## orthorhombic NaSbSe<sub>2</sub> (Fdd2)
r²SCAN results
formation energy: -0.7 eV per atom

## Pt₂DySi (Pnma, no. 62)
r²SCAN results
volume: 17 Å³ per atom

## tetragonal CsCd<sub>4</sub>P<sub>3</sub> (P4/mmm)
HSEsol results
formation energy: -0.2 eV per atom

## monoclinic Li<sub>2</sub>Pt<sub>3</sub>S<sub>4</sub> (P2<sub>1</sub>/c)
evGW0 from r2SCAN results
least direct gap by evGW0: 1.92 eV

## monoclinic CaScO<sub>2</sub>Cl (C2/m)
HSE results
calculated least direct gap: 6.46 eV
density: 2.89 g/cm³
energy above competing phases: 8 meV/atom

## WK<sub>2</sub>Br<sub>6</sub> (P2<sub>1</sub>/c, monoclinic)
r2SCAN+U results
remark: the magnetic order is undecided
largest atomic moment: 1.41 μB
magnetisation: 0.08 T
lead of parallel spins over the best other order: 0.0 meV per magnetic atom

## YAP (YAlO<sub>3</sub>)
HSE results
calculated band gap: 7.4 eV

## ThCoSi (Cmcm)
GGA-PBE results
formation energy: -0.7 eV per atom

## rhabdophane-type LaPO<sub>4</sub>
PBEsol, at 300 K with vibrations results
volume at 300 K with vibrations by PBEsol: 16.17 Å³ per atom
lab value: LaPO4 (P21/c): volume 12.66 Å³/atom (diffraction)

## tetragonal SrEu<sub>2</sub>Cl<sub>6</sub> (I4/mmm)
HSE results
band gap by HSE06: 3.78 eV

## MnSnF6 (R-3)
r²SCAN results
density: 4.13 g/cm³
energy above competing phases: -90 meV/atom
cohesive energy: 4.29 eV/atom
lab value: density 3.98 g/cm³ (LiSbF6 type, pycnometry)

## KMnO2 (C2/m), bands: r2scan
constrained RPA (on r2SCAN's bands without spin) results
repulsion U in the frontier d bands by constrained RPA: 4.8 eV
Hund's coupling J in the frontier d bands by constrained RPA: 0.49 eV
ratio U/W of the frontier d bands by constrained RPA: 2.08
ratio of the cost of moving an electron between two ions to its orbitals' spread by hopping: 5.05

## CaAl2Si2-type BaCd<sub>2</sub>As<sub>2</sub> (P-3m1)
r2SCAN+rVV10 results
shear modulus: 30 GPa
Young's modulus: 77 GPa

## trigonal Sr<sub>3</sub>BrCl<sub>5</sub> (P3m1)
HSE results
net magnetic moment: 0.0 μB per atom

## Li4CoPtO6 (C2), double counting: following, kelvin: 600
PBEsol+DMFT at 600 K, paramagnetic results
gap of the paramagnet by DMFT: 0.0 eV
paramagnet's largest lasting local moment along one axis by DMFT: 1.0 μB
largest instantaneous local moment along one axis by DMFT: 1.56 μB

## FeBe4Ga (F-43m)
r²SCAN results
formation energy: -0.1 eV per atom

## tetragonal VO(PO<sub>4</sub>) (P4/nmm)
r2SCAN+rVV10 results
shear modulus: 49 GPa
Young's modulus: 121 GPa

## monoclinic ordered Cs<sub>0.25</sub>K<sub>0.75</sub>F (C2/m)
HSE results
calculated band gap: 7.7 eV

## rhombohedral Ba<sub>6</sub>Ni<sub>5</sub>O<sub>15</sub> (R32)
r²SCAN results
volume: 14 Å³ per atom

## monoclinic Co<sub>2</sub>(PO<sub>4</sub>)Cl (C2/c)
r2SCAN+U results
calculated band gap: 3.3 eV

## tetragonal SrNiO<sub>3</sub> (I4/mcm), treated as non-magnetic
r²SCAN results
formation energy: -1.7 eV per atom

## Li3Ag3Mn2Cl10 (C2/m)
r2SCAN+U+rVV10 results
formation energy: -1.4 eV per atom

## orthorhombic NbRhP (Pnma)
r²SCAN results
density: 8.85 g/cm³
energy above competing phases: -60 meV/atom
cohesive energy: 6.06 eV/atom
states at Fermi level: 0.59 per eV per atom

## NaMgNbO4 (C2)
r²SCAN results
volume: 13 Å³ per atom

## Cs5ScO2I4 (P-1)
r²SCAN results
volume: 45 Å³ per atom

## hexagonal ZrMn<sub>6</sub>Sn<sub>4</sub>Ge<sub>2</sub> (P6/mmm)
r²SCAN results
density: 7.84 g/cm³
energy above competing phases: 125 meV/atom
cohesive energy: 3.63 eV/atom
states at Fermi level: 0.63 per eV per atom

## triclinic LuSbO<sub>4</sub> (P-1)
r²SCAN results
volume: 12 Å³ per atom

## hexagonal Mn<sub>3</sub>InCr<sub>2</sub>O<sub>9</sub> (P6<sub>3</sub>cm)
r²SCAN results
formation energy: -2.1 eV per atom

## NiO(OH) (C2/c)
r2SCAN+U results
largest atomic moment: 1.67 μB
magnetisation: 0.34 T

## Sn2GeTe3 (P-3m1)
r2SCAN+rVV10 results
net magnetic moment: 0.0 μB per atom

## triclinic SbAsTeSe<sub>2</sub> (P1)
r2SCAN+D4 results
calculated band gap: 0.5 eV

## Nb3SeBr7 (P3m1)
HSE results
calculated band gap: 1.6 eV